Within DFT-r2SCAN, Ca2Pt7HgP3 [I-4m2] is found to have a bulk modulus of 161 GPa.

Within DFT-HSE06, a neutral O vacancy in Li4GeO4 [Cmcm] (O-rich) is found to have a formation energy of 4.6 eV.

Within r2SCAN+rVV10, Y3CdO [Pm-3m] is found to have a volume of 22 Å³/atom.

Within RPBE, the cubic Ni3 Rh1 Si8 (2 1 0) surface [Pm-3m, no. 221] (no spin) is found to have a surface energy of 1.1 J/m2.

the cubic B1 N3 Zr4 (1 0 0) surface [Pm-3m, no. 221] was studied in RPBE, where its adsorption energy of O by RPBE equals -1.29 eV.

Within DFT-r2SCAN, monoclinic Ge1 Rb2 S3 [C2/m, no. 12] is found to have a shear modulus of 5 GPa and a Young's modulus of 15 GPa.

Within r2SCANh, cubic Mg15 Ni1 S16 [Im-3m, no. 229] (remark: the magnetic order is undecided) is found to have a net magnetic moment of 0.1 μB/atom.

monoclinic C9 Zr10 [C2/c, no. 15] was studied in DFT-r2SCAN, where its shear modulus equals 158 GPa and its Young's modulus equals 377 GPa.

CsV2Br6 [P-31m] was studied in r2SCAN+rVV10, where its density equals 3.81 g/cm³, its energy above competing phases equals 57 meV/atom and its cohesive energy equals 3.57 eV/atom.

tetragonal N5 Sc1 Y4 [I4/m, no. 87] was studied in DFT-r2SCAN, where its shear modulus equals 132 GPa and its Young's modulus equals 317 GPa.

Cu2CdGeTe2Se2 [Fmm2] was studied in r2SCAN+rVV10, where its net magnetic moment equals 0.0 μB/atom.

Within r2SCAN+rVV10, monoclinic Ag2 S3 Si1 [P2_1/c, no. 14] is found to have a shear modulus of 15 GPa and a Young's modulus of 40 GPa.

Within r2SCAN+rVV10, tetragonal Er3 In4 Li1 [P4/mmm, no. 123] is found to have a shear modulus of 34 GPa and a Young's modulus of 86 GPa.

Within DFT-r2SCAN, tetragonal Cd8 Nb1 P32 Si16 Zn7 [I-4, no. 82] (remark: the magnetic order is undecided) is found to have a net magnetic moment of 0.0 μB/atom.

Within r2SCAN+rVV10, monoclinic Ge1 Nb1 Te6 [C2/m, no. 12] is found to have a density of 6.61 g/cm³, an energy above competing phases of 25 meV/atom, a cohesive energy of 3.46 eV/atom and a states at Fermi level of 0.43 per eV per atom.

Within DFT-HSE06, Hg2GeTe4 [I-42m] is found to have a computed least direct gap of 1.15 eV and a computed band gap with spin-orbit coupling of 0.82 eV. Measurements on Hg2GeTe4 (I-4) find a band gap of 0.4 eV (polycrystal, Goldsmid-Sharp estimate from the measured Seebeck maximum).